{"formula": "SrSeO4", "sg": "P21/c", "lab value": "b = 7.34 Å (single crystal, single-crystal X-ray diffraction, on the paper's own axes)", "xc": "r²SCAN+D3", "unit-cell edge length a [angstrom]": 6.839, "length of lattice vector b [angstrom]": 7.320, "c-axis length [angstrom]": 8.633, "angle β between lattice vectors a and c [degrees]": 127.15}
{"formula": "spinel Tm2CdS4", "xc": "vdW-DF2", "average volume per atom [A^3/atom]": 26.4}
{"formula": "Cs2Cd3Te4", "sg": "Ibam", "lab value": "a = 6.667, b = 13.01, c = 15.39 Å (diffraction, on the paper's own axes)", "xc": "DFT-PBE", "unit-cell edge length a [angstrom]": 6.899, "length of lattice vector b [angstrom]": 13.423, "c-axis length [angstrom]": 15.808}
{"formula": "Sr2Co2O5", "sg": "Ima2", "xc": "HSEsol", "remark": "in its own antiferromagnetic order", "magnetic moment [μB/atom]": 0.00}
{"formula": "Pb7O4(BO3)Br3", "sg": "C2/c", "xc": "r²SCAN0", "calculated lowest direct bandgap [eV]": 3.90}
{"formula": "cubic BaTiO3", "sg": "Pm-3m", "lab value": "BaTiO3 (P4mm): formation enthalpy = -1659.8 kJ/mol, or -3.4405 eV/atom (298 K)", "xc": "r²SCAN+rVV10", "formation energy per atom [eV per atom]": -3.48}
{"formula": "geikielite (MgTiO3)", "xc": "HSE06+D3", "remark": "the highest polar mode's", "zone-centre transverse optical phonon frequency [cm⁻¹]": 742}
{"formula": "zinc-blende InSb", "lab value": "shear modulus = 24.2 GPa (zincblende, isotropic polycrystal average), Young's modulus = 61.9 GPa (zincblende, isotropic polycrystal average), Poisson's ratio = 0.27 (sphalerite), C11 = 67.2 GPa (zincblende, 298 K), C12 = 38 GPa", "xc": "r²SCAN+D4", "shear modulus of a randomly oriented polycrystal [GPa]": 22.7, "isotropic Young's modulus [GPa]": 58.2, "Poisson's ratio of a randomly oriented polycrystal": 0.284, "stiffness matrix element C11 [GPa]": 64.9, "stiffness matrix element C12 [GPa]": 35.0, "stiffness matrix element C13 [GPa]": 35.0}
{"formula": "rock-salt CaS", "sg": "Fm-3m", "lab value": "smallest direct gap = 5.3 eV", "xc": "r²SCANh", "calculated lowest direct bandgap [eV]": 4.30}
{"formula": "C15 HoIr2", "lab value": "volume = 17.60 Å³/atom (diffraction)", "xc": "SCAN", "average volume per atom [A^3/atom]": 17.2}
{"formula": "MgGa2S4", "sg": "C2/c", "xc": "HSEsol", "high-frequency dielectric constant ε∞": 5.11}
{"formula": "spinel CdIn2S4", "lab value": "static permittivity = 17", "xc": "DFT (LDA)", "εs": 13.2}
{"formula": "B2 LaMg", "sg": "Pm-3m", "lab value": "formation enthalpy = -24.3 kJ/mol, or -0.126 eV/atom (298 K)", "xc": "SCAN", "formation energy per atom [eV per atom]": -0.13}
{"formula": "chalcopyrite CdSnAs2", "lab value": "Debye temperature = 234 K (chalcopyrite, calorimetric, 0 K value, low-temperature specific heat)", "xc": "HSEsol", "Debye temperature TD [K]": 243}
{"formula": "Ba5Ta4O15", "sg": "P-3m1", "xc": "r²SCAN0", "remark": "of the electrons alone, at long wavelengths", "index of refraction (n)": 2.00, "linear birefringence": 0.0974}
{"formula": "alpha-BiB3O6", "sg": "C2", "xc": "vdW-DF-cx", "shear modulus of a randomly oriented polycrystal [GPa]": 32.1, "isotropic Young's modulus [GPa]": 77.7, "Poisson's ratio of a randomly oriented polycrystal": 0.211, "stiffness matrix element C11 [GPa]": 226, "stiffness matrix element C12 [GPa]": 59.8, "stiffness matrix element C13 [GPa]": 66.5}
{"formula": "KEuSiS4", "sg": "P2_1", "lab value": "volume = 24.64 Å³/atom (170 K, diffraction)", "xc": "revPBE+D3", "average volume per atom [A^3/atom]": 24.1}
{"formula": "rock-salt SmTe", "case": "4f electrons treated as valence", "xc": "LDA+U", "formation energy per atom [eV per atom]": -1.75}
{"formula": "NaCl-type YbP", "lab value": "a = 5.542 Å (rock salt (NaCl type), single crystal, 300 K, X-ray diffraction)", "xc": "HSEsol", "unit-cell edge length a [angstrom]": 5.570}
{"formula": "Pd2In3", "sg": "P-3m1", "lab value": "formation enthalpy = -285 kJ/mol (at 300 K, by direct drop calorimetry)", "xc": "vdW-DF2", "formation energy per atom [eV per atom]": -0.34}
{"formula": "LiBO2", "sg": "P2_1/c", "lab value": "a = 5.853, b = 4.346 Å (monoclinic, infinite BO2 chains, single crystal, P2_1/c setting, single-crystal XRD, on the paper's own axes)", "xc": "DFT-PBEsol", "unit-cell edge length a [angstrom]": 5.793, "length of lattice vector b [angstrom]": 4.362, "c-axis length [angstrom]": 6.470, "angle β between lattice vectors a and c [degrees]": 113.53}
{"formula": "delafossite CuAlO2", "sg": "R-3m", "xc": "r²SCAN0", "calculated band gap [eV]": 4.60}
{"formula": "alpha-MnS", "sg": "Fm-3m", "xc": "hybrid DFT (HSE06)", "calculated band gap [eV]": 2.94}
{"formula": "pseudobrookite-type MgTi2O5", "xc": "HSEsol", "stiffness matrix element C33 [GPa]": 288, "stiffness matrix element C44 [GPa]": 88.2, "stiffness matrix element C66 [GPa]": 57.0}
{"formula": "magnesite (MgCO3)", "sg": "R-3c", "lab value": "C33 = 156 GPa (magnesite), C44 = 54.8 GPa (magnesite, 298 K), C66 = 93 GPa (Brillouin scattering)", "xc": "MS2", "stiffness matrix element C33 [GPa]": 157, "stiffness matrix element C44 [GPa]": 58.1, "stiffness matrix element C66 [GPa]": 97.2}
{"formula": "orthorhombic LiInS2", "lab value": "a = 6.874, b = 8.033, c = 6.462 Å (orthorhombic wurtzite-type (beta-NaFeO2 type), Pna21 setting, X-ray diffraction, on the paper's own axes)", "xc": "MS2", "unit-cell edge length a [angstrom]": 6.915, "length of lattice vector b [angstrom]": 8.058, "c-axis length [angstrom]": 6.511}
{"formula": "chalcostibite CuSbS2", "sg": "Pnma", "lab value": "CuSbS2 (chalcostibite, Pnma): highest zone-centre phonon = 335 cm⁻¹ (film, Raman)", "xc": "vdW-DF-cx", "remark": "without LO-TO splitting", "ω_max(Γ) [cm⁻¹]": 340}
{"formula": "NaVSi2O6", "sg": "C2/c", "lab value": "bulk modulus = 114.7 GPa (single crystal, single-crystal XRD in diamond-anvil cell to 11 GPa)", "xc": "r²SCANh", "incompressibility [GPa]": 129}
{"formula": "Sm2Ti2O5S2", "sg": "I4/mmm", "lab value": "volume = 15.22 Å³/atom (diffraction)", "xc": "SCAN", "average volume per atom [A^3/atom]": 15.2}
{"formula": "2H-MoSe2", "sg": "P63/mmc", "xc": "revPBE+D3", "average volume per atom [A^3/atom]": 18.9}
{"formula": "B1 LiCl", "lab value": "zone-centre LO phonon = 398 cm⁻¹ (NaCl type, infrared reflectivity oscillator fit)", "xc": "revPBE", "highest zone-centre mode frequency (LO/TO splitting included) [cm⁻¹]": 371, "wavenumber of the LO mode at the zone centre [cm⁻¹]": 371}
{"formula": "tetragonal zircon BiVO4", "sg": "I4_1/amd", "xc": "r²SCAN0", "calculated lowest direct bandgap [eV]": 4.76}